Li3Cl2Br in P3m1, Se substituting for Br (site 1 of 2), 12.5% Se by DFT-PBE -> cell length a 3.999 Å, lattice parameter c 19.57 Å, ⟨dNN⟩ (dopant site, 4-fold coordination) 2.572 Å, atomic volume change ΔΩ/Ω0 -0.040 %
(0 1 0)-oriented ordered Sb₂Se₀.₅Te₂.₅ surface in C2/m, d_slab = 4.2 Å by PBE+D3(BJ) (remark: doubtful: it includes the strain energy of another functional's geometry) -> surface formation energy 0.5 J/m2
(1 0 0)-oriented B₂Te₅ surface in I4/m, d_slab = 16.0 Å by DFT-PBEsol -> ionization energy 5.0 eV
HfSSe in P3m1, isolated sheet, 3-layer by DFT-PBE -> calculated energy band gap 0.7 eV
rock-salt NaBr in Fm-3m by DFT-PBE -> calculated energy band gap 4.3 eV [lab value: band gap 7.1 eV]
BiI3, sheet by DFT-PBEsol -> heat of formation -0.7 eV atom⁻¹
(112̄0)-oriented Ga₂NAs surface in P3m1, d_slab = 5.4 Å by DFT-PBE -> ionization energy 5.1 eV
MoSi in P2₁3, Ga_Si, 25% Ga substitution by DFT-r2SCAN (remark: doubtful: the average over energy may be far from the value at the Fermi level itself, and can even change the other way) -> electronic DOS in a window of about ±0.4 eV centered on the Fermi energy 0.526 states/eV per atom
CrMoN₂ in P3m1 by DFT-PBE -> electronic DOS in a window of about ±0.4 eV centered on the Fermi energy 0.567 states/eV per atom
Co, slab cut parallel to the (0001) plane, ~10 Å thick, outermost Co replaced by Cu by DFT-PBE -> total magnetic moment per atom 1.0 μB per atom
Ga3Al3P5As in P1, Sn substituting for Al (next to 2 As and 2 P), 1 in 6 by DFT-PBEsol (remark: doubtful: it includes the strain energy of another functional's geometry) -> substitutional energy 1.8 eV
GaAl₂N₃ in Cm by DFT-PBE (remark: doubtful: it includes the strain energy of another functional's geometry) -> heat of formation -1.2 eV atom⁻¹
MnFe2Ni3 in Pmmm by PET-OMat-S (machine-learned potential) -> lowest zone-centre optic mode frequency (negative when imaginary) 93.11 1/cm
W2Se3S in Cm by r2SCAN+rVV10 (remark: doubtful: it includes the strain energy of another functional's geometry) -> ΔH_mix relative to WS₂ (R3m) and WSe₂ (R3m) 3.124 meV per atom
Hf3VO8 in Cm by DFT-r2SCAN -> V/N 14 Å³ per atom
MgHgIn4S8 in F-43m by DFT-r2SCAN -> direction-averaged hole mass mh (harmonic mean) 1.202 mₑ, modulus of rigidity (Hill average) 25.17 GPa, modulus of elasticity (Hill average) 67.67 GPa, highest zone-center phonon frequency of the computed cell 358.6 1/cm, ΔH_mix relative to HgIn₂S₄ (I41/amd) and MgIn₂S₄ (I41/amd) 0.857 meV per atom, ν (Hill average) 0.344
ferroelectric orthorhombic HfO₂ by DFT-PBEsol (remark: doubtful) -> heat of formation -3.5 eV atom⁻¹ [lab value: HfO2 (phase not stated): formation enthalpy -1113.7 kJ/mol]
Si₂CGe in R3m, Ge_C⁰, 28-site supercell by GFN1-xTB (tight binding) -> electronic DOS in a window of about ±0.4 eV centered on the Fermi energy 0.122 states/eV per atom
α-HfNBr, V_Hf⁰, 24-atom supercell, referenced to the pure elements by DFT (LDA) (remark: doubtful: it includes the strain energy of another functional's geometry) -> formation enthalpy 13.1 eV
(1 0 0)-oriented TiNiSi₂ surface in Pmmn, d_slab = 3.8 Å by DFT-PBEsol -> avg. NN distance rNN 2.329 Å, geometric slab thickness excluding atomic radii 2.332 Å, shortest interatomic distance 2.245 Å
ordered Mg₀.₃₇₅Zn₀.₆₂₅O in Pm, V_Mg⁰ (site 3 of 3), 32-atom supercell, referenced to the pure elements by DFT-PBE -> formation enthalpy 7.9 eV
ordered Hf₀.₇₅Zr₀.₂₅S₂ in C2/m, Br_S (site 1 of 4), 12.5% Br substitution by DFT (LDA) (remark: doubtful) -> cell spin magnetic moment 0.144 μB, maximum local spin moment 0.025 μB
trirutile-type Li₂TiF₆, Bi_Ti, 1 out of 4 by r2SCAN+rVV10 -> cell spin magnetic moment 1 μB, maximum local spin moment 0.140 μB
LiC in Immm, Al substituting for C, under -1.5% of biaxial strain in the (100) plane, 1 in 16 by DFT-PBE -> cell spin magnetic moment 0.929 μB, maximum local spin moment 0.058 μB
Ta2NbN3 in P-62c, (10-10) surface, 13.5 Å film by DFT-PBEsol -> workfunction 4.6 eV
EuLu₃Hg₂Cd₂ in P4̄m2 by MACE-MPA-0 (machine-learned potential) -> bulk modulus K 55 GPa
Ga₃Al₂As₃P₂ in Cm by DFT-PBE -> V/N 23 Å³ per atom
(112̄0)-oriented CoRu surface in R3̄m, d_slab = 5.2 Å by SevenNet-l3i5 (machine-learned potential) -> surface formation energy 3.0 J/m2
MoSSe in P6₃mc, isolated sheet, 4-layer by r2SCAN+rVV10 (remark: doubtful) -> electron affinity (EA) 3.7 eV
Na2TaNbO6 in R-3, (11-20) surface, 11.0 Å film by DFT-PBEsol -> electron affinity (EA) 3.7 eV
MoNbS₄ in P6̄m2, ε_biaxial = -1.2%, strain plane (0001) by PBE+D3(BJ) -> electronic DOS in a window of about ±0.4 eV centered on the Fermi energy 0.363 states/eV per atom
GaGeTe, neutral Te vacancy in a sheet, 24-atom cell, from the pure elements by DFT-r2SCAN (remark: doubtful: it includes the strain energy of another functional's geometry) -> formation enthalpy 2.8 eV